Relaxed structures from a DFT study of interstitial Ti in ZrSiO4 (I41/amd)

They can include metastable forms and reference structures, such as a clean host or a free molecule. Learned potentials proposed many of the starting structures, and made any amorphous part.

A periodic cell (O64Si16TiZr16, charge +4), relaxed in r2SCAN with forces of up to 0.36 eV/Å left:
97
Lattice="6.6226 -6.6226 5.988 6.6226 6.6226 5.988 -6.6226 -6.6226 5.988" pbc="T T T"
O -1.193 -1.839 2.649
O 1.265 -1.823 2.622
Si 0.101 -1.843 3.709
Zr 3.417 1.644 3.76
O 3.314 -2.916 4.179
O 3.313 -0.471 4.152
O -0.15 -0.347 4.385
O 0.059 -2.889 4.894
Zr 0.015 -5.022 5.249
Si 3.309 -1.682 5.232
O -2.225 -4.954 5.564
O 4.518 -4.959 5.609
O 2.102 1.593 5.593
O 2.085 -5.063 5.72
O 4.557 1.62 5.654
O -4.808 -5.076 6.332
O 4.53 -1.695 6.303
O 2.067 -1.634 6.285
Si 3.338 -4.952 6.73
Zr 6.633 -1.667 6.695
Si 3.308 1.579 6.666
Zr 6.69 4.812 6.663
Si -3.206 -4.992 6.822
Zr 0.016 -1.718 6.83
O -0.061 -6.207 7.131
O 6.505 -3.769 7.063
O 6.647 2.809 7.127
O -0.004 -3.788 7.18
O 6.654 0.394 7.152
O 6.501 -6.296 7.428
Si 7.409 -4.916 7.701
O 3.287 2.804 7.737
O 3.6 -6.213 7.806
O 3.253 -3.767 7.827
O -3.162 -3.735 7.824
O 3.335 0.404 7.771
O -3.103 -6.21 7.867
Zr 3.178 -8.464 8.137
Zr -3.252 -8.313 8.245
Si 0.006 -5.016 8.23
Zr 3.333 -1.654 8.196
Si 6.662 1.605 8.22
O -1.19 -8.338 8.623
O 1.232 -8.202 8.631
O 5.398 -1.655 8.645
O 7.852 -1.725 8.599
O -1.192 -1.641 8.674
O 1.239 -1.643 8.665
Ti 5.243 -6.464 8.863
O 7.962 -4.888 9.186
O 1.249 -5.084 9.277
O -1.158 -4.975 9.347
O 7.844 1.645 9.327
O 5.429 1.667 9.273
O 5.315 -4.804 9.407
Zr 3.395 1.636 9.601
Si 0.008 -8.277 9.7
Si 6.64 -1.671 9.684
Si 0.026 -1.644 9.746
Zr 9.909 1.634 9.699
Zr 3.166 -4.743 9.862
O 3.257 -9.515 10.108
O 3.581 -7.054 10.052
O 9.961 -2.889 10.148
O 9.957 -0.446 10.139
O 3.276 -2.772 10.164
O 3.28 -0.353 10.158
O 0.055 -9.52 10.732
O -0.016 -7.084 10.792
O 0.072 -2.901 10.783
O 6.659 -2.869 10.789
O 6.638 -0.447 10.762
O 0.008 -0.439 10.851
Zr -0.137 -11.55 11.045
Si 3.385 -8.283 11.182
Zr -0.003 -5.025 11.227
Zr 6.659 -4.88 11.212
Si 9.969 -1.666 11.203
Si 3.32 -1.553 11.239
O 2.099 -4.958 11.671
O 4.548 -4.928 11.679
O 2.138 -8.241 12.219
O 4.598 -8.287 12.259
O 8.731 -1.654 12.277
O 11.174 -1.697 12.304
O 2.114 -1.564 12.317
O 4.553 -1.648 12.273
Si 3.338 -4.971 12.749
Zr 6.607 -1.663 12.68
O 6.674 -6.208 13.051
O 6.727 -3.758 13.127
O 3.306 -6.201 13.793
O 3.31 -3.756 13.808
Zr 3.334 -8.272 14.209
Si 6.682 -5.01 14.16
O 5.422 -4.999 15.203
O 7.87 -5.012 15.307

A periodic cell (O64Si16TiZr16, charge +2, atomic moments summing to 1.8 μB), relaxed in r2SCAN with forces of up to 0.29 eV/Å left:
97
Lattice="6.6226 -6.6226 5.988 6.6226 6.6226 5.988 -6.6226 -6.6226 5.988" pbc="T T T"
O 1.191 -1.582 2.643
O -1.254 -1.744 2.667
Si -0.04 -1.656 3.739
Zr 3.389 1.676 3.754
O 3.317 -0.451 4.131
O 3.321 -2.892 4.184
O 0.042 -2.878 4.792
O -0.039 -0.418 4.791
Zr 0.025 -4.975 5.209
Si 3.304 -1.649 5.242
O -2.083 -4.862 5.542
O 4.486 -4.965 5.636
O 2.074 1.631 5.585
O 2.074 -4.984 5.67
O 4.522 1.655 5.655
O -4.588 -5.131 5.975
O 2.08 -1.651 6.303
O 4.526 -1.638 6.306
Si 3.29 -4.974 6.742
Si -3.132 -4.88 6.727
Zr -0.005 -1.666 6.736
Zr 6.613 -1.644 6.734
Si 3.274 1.643 6.696
Zr 6.463 4.837 6.671
O -0.029 -6.188 7.145
O 6.486 -3.723 7.136
O 6.629 0.415 7.144
O 6.654 2.832 7.135
O 6.286 -6.166 7.203
O -0.017 -3.753 7.151
Ti -4.976 -6.549 7.47
O -2.993 -6.169 7.755
O 3.325 -6.189 7.817
O 3.314 -3.755 7.812
O -3.187 -3.723 7.828
O 3.277 0.431 7.779
O 3.262 2.86 7.775
Zr 3.284 -8.282 8.231
Si 0.006 -4.973 8.22
Si 6.432 -4.882 8.236
Zr 3.302 -1.668 8.224
Si 6.633 1.623 8.216
Zr -3.17 -8.408 8.29
O 7.828 -1.68 8.644
O -1.162 -8.319 8.668
O 1.242 -8.264 8.654
O 1.216 -1.653 8.66
O 5.384 -1.674 8.67
O -1.228 -1.636 8.656
O 7.892 -5.137 8.974
O -1.192 -4.968 9.325
O 1.223 -4.983 9.292
O 5.398 1.643 9.252
O 7.836 1.629 9.303
O 5.384 -4.865 9.423
Zr 3.34 1.647 9.641
Si 0.05 -8.292 9.742
Si 6.616 -1.678 9.728
Si -0.007 -1.649 9.722
Zr 9.912 1.622 9.74
Zr 3.273 -4.975 9.752
O 9.878 -2.891 10.146
O 3.244 -9.536 10.161
O 3.319 -7.077 10.153
O 3.258 -2.878 10.167
O 3.337 -0.419 10.172
O 9.908 -0.45 10.15
O 0.038 -9.514 10.803
O 0.011 -7.071 10.801
O -0.03 -2.893 10.777
O 6.677 -2.915 10.789
O -0.017 -0.45 10.832
O 6.599 -0.455 10.797
Zr -0.096 -11.568 11.208
Si 3.303 -8.3 11.222
Zr 0.006 -4.999 11.208
Si 3.338 -1.658 11.222
Si 9.867 -1.67 11.209
Zr 6.572 -4.977 11.316
O 2.081 -4.991 11.647
O 4.517 -4.978 11.698
O 2.092 -8.304 12.307
O 4.536 -8.297 12.279
O 4.551 -1.746 12.296
O 11.078 -1.699 12.284
O 2.105 -1.588 12.316
O 8.675 -1.643 12.296
Si 3.283 -4.998 12.736
Zr 6.634 -1.658 12.719
O 6.64 -6.192 13.172
O 6.654 -3.761 13.177
O 3.287 -6.207 13.806
O 3.264 -3.789 13.817
Zr 3.307 -8.264 14.215
Si 6.642 -4.979 14.255
O 5.395 -4.968 15.297
O 7.84 -4.991 15.364

A periodic cell (O64Si16TiZr16), relaxed in r2SCAN with forces of up to 0.27 eV/Å left:
97
Lattice="6.6226 -6.6226 5.988 6.6226 6.6226 5.988 -6.6226 -6.6226 5.988" pbc="T T T"
O -1.278 -1.75 2.699
O 1.172 -1.589 2.655
Si -0.046 -1.661 3.739
Zr 3.34 1.631 3.701
O 3.303 -2.897 4.196
O 3.337 -0.45 4.17
O 0.049 -2.879 4.803
O -0.048 -0.423 4.797
Zr 0.047 -4.982 5.195
Si 3.309 -1.665 5.246
O -2.036 -4.847 5.529
O 4.484 -4.936 5.633
O 2.061 1.616 5.605
O 2.078 -4.986 5.671
O 4.512 1.642 5.651
O -4.511 -5.076 5.899
O 2.083 -1.652 6.31
O 4.524 -1.659 6.32
Si 3.299 -4.973 6.739
Si -3.092 -4.89 6.712
Zr -0.007 -1.667 6.731
Zr 6.616 -1.653 6.722
Si 3.275 1.635 6.694
Zr 6.539 4.933 6.681
O -0.005 -6.186 7.144
O 6.624 0.406 7.149
O 6.664 2.833 7.13
O -0.007 -3.755 7.15
O 6.5 -3.726 7.161
O 6.164 -6.164 7.256
Ti -4.98 -6.497 7.456
O -2.884 -6.16 7.718
O 3.302 -6.184 7.82
O 3.305 -3.755 7.813
O -3.196 -3.724 7.81
O 3.286 0.422 7.78
O 3.256 2.851 7.776
Zr 3.298 -8.285 8.211
Si 0.001 -4.975 8.223
Zr 3.302 -1.668 8.228
Si 6.64 1.633 8.205
Zr -3.247 -8.31 8.271
Si 6.396 -4.895 8.255
O -1.23 -1.665 8.635
O 7.822 -1.68 8.643
O -1.156 -8.314 8.662
O 1.249 -8.276 8.662
O 1.213 -1.655 8.651
O 5.383 -1.683 8.679
O 7.827 -5.093 9.045
O 5.401 1.645 9.243
O 1.22 -4.987 9.292
O -1.189 -4.945 9.327
O 7.839 1.62 9.303
O 5.344 -4.844 9.442
Si 0.041 -8.304 9.743
Si -0.017 -1.673 9.712
Si 6.617 -1.68 9.733
Zr 3.336 1.649 9.655
Zr 9.939 1.65 9.731
Zr 3.256 -4.981 9.766
O 9.87 -2.89 10.137
O 9.906 -0.45 10.149
O 3.245 -9.534 10.158
O 3.31 -7.074 10.157
O 3.251 -2.88 10.156
O 3.347 -0.424 10.164
O 0.048 -9.517 10.817
O 0.01 -7.073 10.801
O -0.016 -2.907 10.758
O 6.677 -2.914 10.794
O -0.055 -0.459 10.785
O 6.606 -0.454 10.794
Si 3.301 -8.301 11.219
Zr -0.017 -4.973 11.22
Si 3.345 -1.664 11.219
Si 9.873 -1.676 11.211
Zr -0.034 -11.63 11.277
Zr 6.576 -4.976 11.304
O 2.081 -5.001 11.647
O 4.516 -4.975 11.71
O 2.096 -8.303 12.309
O 4.537 -8.303 12.27
O 4.573 -1.747 12.264
O 11.068 -1.69 12.292
O 2.122 -1.6 12.297
O 8.664 -1.65 12.289
Si 3.278 -4.987 12.746
Zr 6.619 -1.663 12.741
O 6.632 -6.201 13.17
O 6.66 -3.773 13.179
O 3.292 -6.214 13.801
O 3.256 -3.784 13.82
Zr 3.303 -8.268 14.223
Si 6.641 -4.991 14.261
O 5.401 -4.986 15.298
O 7.857 -5.013 15.345

A periodic cell (O64Si16TiZr16, atomic moments summing to 1.7 μB), relaxed in r2SCAN with forces of up to 0.26 eV/Å left:
97
Lattice="6.6226 -6.6226 5.988 6.6226 6.6226 5.988 -6.6226 -6.6226 5.988" pbc="T T T"
O -1.266 -1.747 2.704
O 1.191 -1.641 2.678
Si -0.033 -1.676 3.749
Zr 3.35 1.649 3.737
O 3.304 -2.895 4.193
O 3.313 -0.438 4.162
O 0.035 -2.888 4.82
O -0.04 -0.433 4.799
Zr 0.035 -4.982 5.211
Si 3.302 -1.656 5.237
O -2.043 -4.856 5.564
O 4.49 -4.944 5.627
O 2.072 1.629 5.618
O 2.077 -4.99 5.669
O 4.516 1.647 5.659
O -4.509 -5.029 5.838
O 2.08 -1.649 6.308
O 4.523 -1.647 6.308
Si 3.301 -4.974 6.732
Si -3.135 -4.874 6.724
Zr -0.008 -1.668 6.738
Zr 6.616 -1.653 6.718
Si 3.282 1.641 6.712
Zr 6.538 4.899 6.717
O -0.016 -6.186 7.148
O 6.515 -3.72 7.142
O 6.645 2.813 7.137
O 6.224 -6.157 7.223
O -0.007 -3.754 7.164
O 6.619 0.399 7.155
Ti -4.979 -6.52 7.454
O -2.946 -6.149 7.749
O 3.313 -6.184 7.815
O 3.306 -3.753 7.8
O -3.214 -3.716 7.83
O 3.289 0.426 7.791
O 3.263 2.856 7.79
Zr -3.251 -8.342 8.24
Zr 3.301 -8.285 8.22
Si -0.002 -4.976 8.229
Si 6.438 -4.884 8.242
Zr 3.303 -1.668 8.221
Si 6.628 1.619 8.219
O -1.228 -1.654 8.649
O 7.826 -1.677 8.646
O -1.158 -8.305 8.653
O 1.25 -8.269 8.661
O 1.215 -1.654 8.655
O 5.385 -1.679 8.668
O 7.826 -5.056 9.107
O -1.196 -4.954 9.333
O 1.22 -4.991 9.293
O 5.396 1.637 9.265
O 7.835 1.616 9.305
O 5.352 -4.856 9.407
Si 0.037 -8.294 9.734
Zr 3.267 -4.98 9.749
Si -0.01 -1.664 9.724
Si 6.615 -1.678 9.729
Zr 3.324 1.647 9.688
Zr 9.93 1.654 9.726
O 3.269 -2.888 10.136
O 3.254 -9.527 10.16
O 3.316 -7.073 10.157
O 9.881 -2.888 10.153
O 3.335 -0.432 10.163
O 9.908 -0.446 10.151
O 0.037 -9.514 10.8
O 0.009 -7.069 10.799
O -0.021 -2.905 10.766
O 6.667 -2.909 10.79
O 6.601 -0.453 10.794
O -0.028 -0.45 10.798
Zr -0.044 -11.609 11.237
Si 3.303 -8.297 11.222
Zr -0.005 -4.973 11.224
Si 3.329 -1.678 11.209
Si 9.878 -1.666 11.219
Zr 6.59 -4.98 11.273
O 2.085 -5.003 11.646
O 4.522 -4.984 11.686
O 2.093 -8.297 12.306
O 4.534 -8.302 12.28
O 2.098 -1.658 12.271
O 4.559 -1.74 12.258
O 11.071 -1.684 12.3
O 8.664 -1.644 12.291
Si 3.292 -5 12.733
Zr 6.615 -1.664 12.735
O 6.63 -6.199 13.159
O 6.654 -3.768 13.164
O 3.298 -6.221 13.795
O 3.276 -3.805 13.814
Zr 3.304 -8.267 14.228
Si 6.635 -4.985 14.242
O 5.402 -4.982 15.292
O 7.847 -5.002 15.33

A periodic cell (O64Si16TiZr16, charge -2), relaxed in r2SCAN with forces of up to 0.37 eV/Å left:
97
Lattice="6.6226 -6.6226 5.988 6.6226 6.6226 5.988 -6.6226 -6.6226 5.988" pbc="T T T"
O 0.605 0.318 1.126
O -1.142 -1.523 2.588
O 1.304 -1.786 2.741
Si 0.033 -1.638 3.728
Zr 3.218 1.622 3.715
O 3.346 -2.889 4.179
O 3.326 -0.451 4.182
O -0.073 -2.868 4.79
O 0.003 -0.438 4.817
Zr -0.012 -4.959 5.238
Si 3.319 -1.675 5.25
O 4.413 -4.955 5.591
O -4.423 -4.871 5.593
O -2.04 -4.977 5.696
O 2.028 -4.894 5.674
O 2.093 1.633 5.664
O 4.521 1.644 5.658
O 2.082 -1.67 6.304
O 4.521 -1.692 6.339
Si -3.286 -4.974 6.731
Si 3.242 -4.871 6.741
Zr 6.64 -1.726 6.741
Zr 0.001 -1.64 6.742
Si 3.311 1.632 6.732
Zr 6.822 4.796 6.717
Ti 5.158 -6.567 6.908
O 0.009 -6.177 7.173
O 0.013 -3.726 7.189
O 6.801 -3.705 7.233
O 6.608 0.342 7.18
O 6.619 2.735 7.152
O -3.269 -6.2 7.799
O 3.214 -6.169 7.763
O -3.322 -3.764 7.808
O 3.241 -3.7 7.84
O 3.337 0.401 7.786
O 3.264 2.824 7.829
Zr -3.27 -8.291 8.243
Zr 3.328 -8.32 8.22
Si 6.441 -5.054 8.2
Si -0.005 -4.961 8.249
Si 6.612 1.557 8.242
Zr 3.317 -1.637 8.262
O -1.205 -8.285 8.672
O 1.231 -8.28 8.683
O -1.23 -1.704 8.667
O 5.412 -1.695 8.707
O 1.21 -1.557 8.706
O 7.864 -1.626 8.671
O -1.237 -4.967 9.305
O 1.223 -4.991 9.31
O 7.758 -5.036 9.325
O 5.39 1.614 9.304
O 7.827 1.61 9.314
O 5.406 -4.654 9.532
Si 0.009 -8.288 9.747
Zr 9.931 1.642 9.722
Zr 3.297 1.66 9.728
Zr 3.329 -4.945 9.782
Si -0.031 -1.652 9.76
Si 6.656 -1.652 9.751
O 3.408 -9.48 10.14
O 9.869 -2.921 10.116
O 3.375 -7.043 10.152
O 3.322 -2.865 10.164
O 9.96 -0.483 10.18
O 3.378 -0.43 10.17
O -0.001 -9.484 10.822
O 0 -7.056 10.796
O 0.103 -2.931 10.75
O 6.645 -0.415 10.804
O 6.749 -2.824 10.867
O -0.217 -0.48 10.88
Si 3.35 -8.268 11.218
Zr -0.024 -5.007 11.225
Zr 6.616 -4.932 11.232
Si 3.423 -1.655 11.229
Si 9.93 -1.737 11.216
Zr 0.053 -11.582 11.397
O 2.089 -4.985 11.656
O 4.514 -4.988 11.718
O 2.121 -8.276 12.272
O 4.544 -8.271 12.314
O 11.146 -1.935 12.273
O 2.26 -1.699 12.322
O 4.645 -1.674 12.283
O 8.737 -1.65 12.311
Si 3.284 -4.987 12.753
Zr 6.68 -1.651 12.754
O 6.596 -6.2 13.155
O 6.654 -3.754 13.186
O 3.267 -6.212 13.813
O 3.301 -3.763 13.812
Zr 3.303 -8.301 14.219
Si 6.621 -4.991 14.25
O 7.872 -5.063 15.27
O 5.375 -4.984 15.271

A periodic cell (O64Si16TiZr16, charge -1, atomic moments summing to 0.9 μB), relaxed in r2SCAN with forces of up to 0.23 eV/Å left:
97
Lattice="6.6226 -6.6226 5.988 6.6226 6.6226 5.988 -6.6226 -6.6226 5.988" pbc="T T T"
O -1.276 -1.755 2.708
O 1.18 -1.607 2.679
Si -0.041 -1.668 3.746
Zr 3.311 1.61 3.68
O 3.298 -2.904 4.196
O 3.343 -0.46 4.175
O 0.044 -2.883 4.814
O -0.055 -0.43 4.801
Zr 0.05 -4.982 5.2
Si 3.309 -1.673 5.244
O -2.013 -4.848 5.546
O 4.487 -4.939 5.633
O 2.064 1.606 5.627
O 2.079 -4.991 5.671
O 4.52 1.632 5.666
O -4.461 -5.005 5.794
O 2.082 -1.653 6.309
O 4.523 -1.665 6.322
Si 3.303 -4.976 6.735
Si -3.106 -4.882 6.706
Zr -0.007 -1.667 6.732
Zr 6.617 -1.66 6.715
Si 3.283 1.631 6.703
Zr 6.557 4.946 6.705
O 0.001 -6.188 7.145
O 6.662 2.829 7.134
O 0.001 -3.755 7.156
O 6.496 -3.716 7.166
O 6.621 0.402 7.154
O 6.156 -6.165 7.272
Ti -4.98 -6.448 7.466
O -2.875 -6.161 7.705
O 3.296 -6.186 7.818
O 3.298 -3.755 7.806
O -3.2 -3.715 7.805
O 3.295 0.419 7.791
O 3.26 2.851 7.781
Zr 3.303 -8.288 8.211
Si -0.004 -4.977 8.226
Zr 3.301 -1.669 8.226
Si 6.636 1.631 8.209
Zr -3.264 -8.303 8.251
Si 6.406 -4.885 8.262
O -1.228 -1.671 8.634
O 7.82 -1.677 8.643
O -1.157 -8.315 8.657
O 1.251 -8.277 8.662
O 1.212 -1.656 8.653
O 5.381 -1.676 8.678
O 7.771 -5.016 9.161
O 1.219 -4.992 9.291
O -1.191 -4.943 9.327
O 5.402 1.645 9.252
O 7.841 1.616 9.301
O 5.318 -4.844 9.426
Si 0.039 -8.308 9.74
Si -0.017 -1.68 9.715
Si 6.615 -1.676 9.731
Zr 3.321 1.651 9.684
Zr 9.952 1.653 9.731
Zr 3.251 -4.981 9.762
O 3.257 -2.883 10.145
O 9.87 -2.89 10.138
O 9.906 -0.452 10.149
O 3.257 -9.521 10.152
O 3.31 -7.071 10.159
O 3.35 -0.43 10.16
O 0.051 -9.516 10.814
O 0.009 -7.075 10.799
O -0.009 -2.911 10.761
O 6.661 -2.9 10.799
O -0.062 -0.468 10.781
O 6.608 -0.45 10.791
Si 3.303 -8.297 11.22
Zr -0.028 -4.971 11.216
Si 3.337 -1.669 11.214
Si 9.878 -1.679 11.212
Zr -0.004 -11.65 11.296
Zr 6.593 -4.975 11.274
O 2.079 -5.005 11.649
O 4.516 -4.976 11.699
O 2.098 -8.298 12.308
O 4.538 -8.301 12.27
O 4.57 -1.748 12.255
O 8.665 -1.652 12.288
O 11.07 -1.69 12.297
O 2.114 -1.617 12.278
Si 3.282 -4.991 12.742
Zr 6.616 -1.667 12.742
O 6.626 -6.205 13.158
O 6.659 -3.772 13.17
O 3.295 -6.22 13.795
O 3.258 -3.791 13.815
Zr 3.303 -8.275 14.229
Si 6.635 -4.994 14.248
O 5.394 -4.995 15.279
O 7.855 -5.022 15.322

A periodic cell (O64Si16TiZr16, charge +1, atomic moments summing to 0.9 μB), relaxed in r2SCAN with forces of up to 0.14 eV/Å left:
97
Lattice="6.6226 -6.6226 5.988 6.6226 6.6226 5.988 -6.6226 -6.6226 5.988" pbc="T T T"
O -1.265 -1.741 2.692
O 1.19 -1.635 2.66
Si -0.039 -1.671 3.745
Zr 3.379 1.671 3.744
O 3.306 -0.434 4.149
O 3.317 -2.894 4.194
O 0.031 -2.886 4.809
O -0.035 -0.428 4.795
Zr 0.023 -4.981 5.215
Si 3.302 -1.649 5.236
O 4.485 -4.954 5.628
O -2.077 -4.863 5.553
O 2.075 1.637 5.597
O 2.071 -4.983 5.671
O 4.516 1.654 5.654
O -4.572 -5.129 5.943
O 2.081 -1.65 6.306
O 4.523 -1.637 6.306
Si 3.292 -4.973 6.736
Si -3.139 -4.89 6.733
Zr -0.006 -1.669 6.738
Zr 6.615 -1.645 6.731
Si 3.276 1.645 6.702
Zr 6.506 4.877 6.693
O -0.021 -6.184 7.147
O 6.506 -3.72 7.139
O 6.647 2.82 7.134
O 6.251 -6.16 7.199
O -0.017 -3.751 7.16
O 6.627 0.406 7.15
Ti -4.976 -6.558 7.474
O -2.958 -6.16 7.762
O 3.316 -6.185 7.814
O 3.313 -3.752 7.802
O -3.207 -3.72 7.824
O 3.28 0.432 7.785
O 3.263 2.856 7.785
Zr 3.295 -8.281 8.221
Si 0.003 -4.973 8.226
Si 6.436 -4.892 8.229
Zr 3.303 -1.669 8.224
Si 6.63 1.623 8.215
Zr -3.213 -8.366 8.27
O 7.827 -1.678 8.646
O -1.153 -8.305 8.658
O 1.251 -8.267 8.66
O 5.384 -1.675 8.67
O -1.226 -1.635 8.656
O 1.216 -1.65 8.657
O 7.872 -5.133 9.012
O -1.19 -4.957 9.333
O 1.224 -4.983 9.292
O 5.395 1.639 9.257
O 7.83 1.625 9.308
O 5.375 -4.864 9.411
Si 0.044 -8.286 9.736
Zr 3.273 -4.981 9.747
Si 6.616 -1.68 9.729
Si -0.005 -1.649 9.726
Zr 3.336 1.644 9.663
Zr 9.912 1.644 9.729
O 9.883 -2.887 10.148
O 9.906 -0.444 10.148
O 3.245 -9.539 10.165
O 3.318 -7.077 10.155
O 3.267 -2.886 10.151
O 3.331 -0.428 10.168
O 0.035 -9.51 10.801
O 0.013 -7.067 10.803
O -0.024 -2.894 10.767
O 6.674 -2.917 10.785
O 6.6 -0.455 10.796
O -0.008 -0.435 10.814
Zr -0.085 -11.575 11.219
Si 3.303 -8.301 11.221
Zr 0.005 -4.978 11.222
Si 3.335 -1.673 11.217
Si 9.873 -1.663 11.214
Zr 6.581 -4.978 11.288
O 2.088 -4.996 11.642
O 4.522 -4.983 11.694
O 2.092 -8.302 12.305
O 4.535 -8.296 12.28
O 4.561 -1.741 12.271
O 11.07 -1.683 12.293
O 2.105 -1.639 12.299
O 8.667 -1.644 12.291
Si 3.288 -4.999 12.735
Zr 6.624 -1.658 12.729
O 6.638 -6.191 13.165
O 6.653 -3.766 13.167
O 3.292 -6.216 13.799
O 3.272 -3.802 13.817
Zr 3.304 -8.267 14.22
Si 6.641 -4.978 14.249
O 5.401 -4.97 15.297
O 7.842 -4.986 15.354

A periodic cell (O64Si16TiZr16, charge +1, atomic moments summing to 2.6 μB), relaxed in r2SCAN with forces of up to 0.31 eV/Å left:
97
Lattice="6.6226 -6.6226 5.988 6.6226 6.6226 5.988 -6.6226 -6.6226 5.988" pbc="T T T"
Ti 1.647 0.066 1.492
O -1.261 -1.747 2.683
O 1.184 -1.637 2.675
Zr 3.363 1.661 3.748
Si -0.043 -1.672 3.751
O 3.32 -0.445 4.145
O 3.317 -2.897 4.188
O 0.025 -2.887 4.816
O -0.046 -0.428 4.795
Zr 0.029 -4.979 5.212
Si 3.303 -1.653 5.237
O 4.495 -4.963 5.634
O -2.061 -4.852 5.553
O 2.077 1.628 5.608
O 2.08 -4.987 5.667
O 4.52 1.649 5.659
O -4.548 -5.058 5.878
O 2.079 -1.65 6.303
O 4.524 -1.644 6.307
Si 3.299 -4.976 6.737
Si -3.147 -4.862 6.714
Zr -0.008 -1.666 6.739
Zr 6.615 -1.646 6.725
Si 3.281 1.641 6.708
Zr 6.51 4.856 6.693
O -0.022 -6.188 7.146
O 6.508 -3.715 7.134
O 6.625 0.406 7.149
O 6.649 2.819 7.137
O 6.283 -6.145 7.224
O -0.013 -3.754 7.16
O -2.988 -6.146 7.738
O 3.318 -6.188 7.816
O 3.309 -3.755 7.803
O -3.21 -3.715 7.829
O 3.284 0.428 7.79
O 3.265 2.858 7.786
Zr 3.293 -8.284 8.227
Si -0.002 -4.976 8.225
Si 6.443 -4.862 8.248
Zr 3.303 -1.669 8.222
Si 6.63 1.618 8.22
Zr -3.215 -8.39 8.267
O 7.829 -1.676 8.646
O -1.167 -8.31 8.657
O 1.242 -8.267 8.655
O 1.216 -1.65 8.66
O 5.387 -1.675 8.667
O -1.227 -1.644 8.655
O 7.845 -5.059 9.084
O -1.2 -4.964 9.327
O 1.217 -4.987 9.294
O 5.396 1.638 9.259
O 7.836 1.623 9.305
O 5.359 -4.853 9.41
Si 0.038 -8.293 9.734
Si -0.007 -1.653 9.726
Si 6.617 -1.675 9.728
Zr 3.327 1.646 9.674
Zr 9.92 1.634 9.732
Zr 3.269 -4.979 9.75
O 3.271 -2.886 10.145
O 3.249 -9.529 10.159
O 3.316 -7.075 10.154
O 9.886 -2.892 10.153
O 3.342 -0.427 10.167
O 9.911 -0.45 10.153
O 0.031 -9.516 10.796
O 0.007 -7.072 10.797
O -0.023 -2.898 10.773
O 6.671 -2.907 10.79
O 6.602 -0.453 10.796
O -0.024 -0.445 10.817
Zr -0.067 -11.584 11.214
Si 3.302 -8.297 11.222
Zr -0.001 -4.988 11.215
Si 3.338 -1.673 11.211
Si 9.88 -1.671 11.217
Zr 6.587 -4.979 11.28
O 2.082 -4.998 11.645
O 4.521 -4.984 11.69
O 2.09 -8.299 12.304
O 4.532 -8.299 12.282
O 4.557 -1.746 12.278
O 11.084 -1.688 12.293
O 2.111 -1.638 12.286
O 8.676 -1.645 12.295
Si 3.289 -5.004 12.731
Zr 6.625 -1.662 12.723
O 6.634 -6.195 13.16
O 6.653 -3.764 13.165
O 3.292 -6.217 13.8
O 3.27 -3.803 13.814
Zr 3.305 -8.266 14.222
Si 6.636 -4.982 14.241
O 5.398 -4.974 15.292
O 7.84 -4.995 15.341

A periodic cell (O64Si16TiZr16, charge +3, atomic moments summing to 0.9 μB), relaxed in r2SCAN with forces of up to 0.34 eV/Å left:
97
Lattice="6.6226 -6.6226 5.988 6.6226 6.6226 5.988 -6.6226 -6.6226 5.988" pbc="T T T"
O 1.226 -1.504 2.638
O -1.227 -1.744 2.655
Si -0.02 -1.64 3.737
Zr 3.409 1.685 3.782
O 3.325 -0.454 4.124
O 3.329 -2.893 4.18
O 0.064 -2.872 4.777
O -0.035 -0.409 4.792
Zr 0.028 -4.973 5.207
Si 3.307 -1.648 5.243
O -2.088 -4.878 5.549
O 4.488 -4.979 5.64
O 2.078 1.634 5.579
O 2.075 -4.986 5.671
O 4.527 1.665 5.66
O -4.593 -5.17 6.014
O 2.083 -1.652 6.302
O 4.53 -1.641 6.305
Si 3.288 -4.975 6.747
Si -3.122 -4.878 6.74
Zr -0.003 -1.665 6.738
Zr 6.615 -1.64 6.738
Si 3.272 1.645 6.696
Zr 6.423 4.8 6.663
O -0.041 -6.191 7.143
O -0.018 -3.756 7.145
O 6.479 -3.735 7.119
O 6.628 0.419 7.141
O 6.667 2.838 7.144
O 6.337 -6.196 7.191
Ti -4.974 -6.482 7.474
O -3.042 -6.199 7.77
O 3.336 -6.192 7.819
O 3.314 -3.758 7.817
O -3.182 -3.736 7.844
O 3.276 0.434 7.777
O 3.264 2.864 7.773
Zr 3.282 -8.279 8.246
Si 0.008 -4.974 8.215
Si 6.42 -4.878 8.223
Zr 3.298 -1.668 8.223
Si 6.638 1.619 8.219
Zr -3.128 -8.446 8.298
O 1.241 -8.26 8.648
O 7.825 -1.688 8.643
O -1.156 -8.326 8.669
O 1.213 -1.652 8.661
O 5.381 -1.681 8.668
O -1.233 -1.639 8.658
O 7.893 -5.173 8.942
O -1.194 -4.98 9.321
O 1.221 -4.986 9.29
O 5.403 1.648 9.253
O 7.84 1.626 9.304
O 5.387 -4.879 9.414
Zr 3.351 1.647 9.625
Si 0.061 -8.29 9.743
Si 6.612 -1.681 9.727
Si -0.011 -1.647 9.722
Zr 9.904 1.611 9.742
Zr 3.269 -4.974 9.755
O 9.872 -2.891 10.149
O 9.906 -0.451 10.15
O 3.247 -9.542 10.163
O 3.324 -7.079 10.153
O 3.233 -2.872 10.184
O 3.332 -0.409 10.169
O 0.045 -9.514 10.8
O 0.012 -7.072 10.801
O -0.035 -2.894 10.782
O 6.673 -2.92 10.787
O -0.026 -0.453 10.84
O 6.595 -0.457 10.798
Zr -0.114 -11.558 11.179
Si 3.307 -8.303 11.224
Zr 0.014 -5.01 11.205
Si 9.857 -1.669 11.208
Si 3.317 -1.641 11.224
Zr 6.562 -4.977 11.329
O 2.077 -4.995 11.647
O 4.514 -4.973 11.697
O 2.093 -8.312 12.307
O 4.539 -8.304 12.281
O 4.524 -1.744 12.307
O 11.074 -1.704 12.282
O 8.676 -1.639 12.302
O 2.07 -1.506 12.322
Si 3.28 -5.004 12.732
Zr 6.636 -1.656 12.706
O 6.641 -6.189 13.173
O 6.654 -3.757 13.178
O 3.289 -6.204 13.808
O 3.25 -3.784 13.807
Zr 3.306 -8.26 14.209
Si 6.644 -4.977 14.253
O 5.39 -4.958 15.291
O 7.838 -4.989 15.37
